Calculated properties

formula	space group	case	method	remark	result	experiment
Co5Nb4Sb5	I-4, tetragonal	Zr dopant on a Nb site, 1 in every 8 substituted	PBEsol	-	computed widest gap near the Fermi level 1.029 eV; computed gap between filled and empty levels 0.000 eV	-
thortveitite-type In2Ge2O7	C2/m	Co substituting for In, 1 in 6	PBEsol	doubtful: the run may have ended in a false, metastable or unconverged electronic or spin state	computed widest gap near the Fermi level 0.781 eV; computed gap between filled and empty levels 0.136 eV	undoped In2Ge2O7 (C2/m): band gap 4.43 eV
gamma-dinickel orthosilicate	-	Hf dopant on a Ni site, 1 in every 8 substituted	HISS	doubtful	computed widest gap near the Fermi level 2.075 eV	-
NaLaTiO4	P4/nmm	-	HSE06	-	computed widest gap near the Fermi level 4.254 eV; computed gap between filled and empty levels 4.254 eV	-
Zn4Hg3Te7	Cm, monoclinic	-	HSE06	-	computed widest gap near the Fermi level 1.032 eV; computed gap between filled and empty levels 1.032 eV	-
TaCl4 (tantalum(IV) chloride)	C2/m, monoclinic	neutral missing Cl atom (site 3 of 3), supercell size: 40 atoms	vdW-DF2	-	computed widest gap near the Fermi level 0.948 eV; computed gap between filled and empty levels 0.088 eV	-
Hf3PtSe8	P-3m1	-	r²SCAN+D3(BJ)	-	computed widest gap near the Fermi level 0.507 eV; computed gap between filled and empty levels 0.507 eV	-
Al6NAsSb4	C2	-	PBE0	doubtful	computed widest gap near the Fermi level 0.981 eV; computed gap between filled and empty levels 0.981 eV	-
Sc4In2AlN7	Cm	-	r²SCAN+D3(BJ)-ATM	-	computed widest gap near the Fermi level 1.582 eV; computed gap between filled and empty levels 1.582 eV	-
BaSrAg2Te2F2	P4mm	Bi substituting for Te (site 2 of 2), 1 in 8	HSE06	-	computed widest gap near the Fermi level 1.486 eV; computed gap between filled and empty levels 0.000 eV; largest spin moment on one atom 0.264 μB	-
LaNiO6At	P312	neutral H interstitial, 27-atom cell	r²SCAN+rVV10	-	computed widest gap near the Fermi level 0.226 eV; computed gap between filled and empty levels 0.123 eV	-
GeSi4O10	F222	neutral O vacancy (site 2 of 3), 30-atom cell	HSE06	-	computed widest gap near the Fermi level 6.299 eV; computed gap between filled and empty levels 6.299 eV	-
ZnO (zinc monoxide)	F-43m, cubic	Hf dopant on a Zn site, 1 in every 16 substituted	DD-r²SCANH	doubtful: the moment doesn't fit the electron count, so bands are partly filled on this k-mesh	computed widest gap near the Fermi level 1.829 eV; computed gap between filled and empty levels 0.000 eV; net spin moment of the cell 1.25 μB; largest spin moment on one atom 0.031 μB	undoped ZnO (zinc blende, F-43m): band gap 3.27 eV
Cu2CdSiS4	Pmn21	-	OFR2	-	computed widest gap near the Fermi level 1.115 eV; computed gap between filled and empty levels 1.115 eV	band gap 2.45 eV (wurtz-stannite, 300 K, indirect)
delafossite CuScO2	R-3m, rhombohedral	Nb dopant on a Sc site, 1 in every 7 substituted	DD-PBE0	doubtful: the run may have ended in a false, metastable or unconverged electronic or spin state	computed widest gap near the Fermi level 1.677 eV; computed gap between filled and empty levels 0.000 eV	undoped CuScO2 (3-layer polytype, R-3m): optical gap 3.88 eV (powder, UV-vis absorption spectra)
Sc3In3Al2N8	P3m1	-	HSE06	-	computed widest gap near the Fermi level 2.780 eV; computed gap between filled and empty levels 2.780 eV	-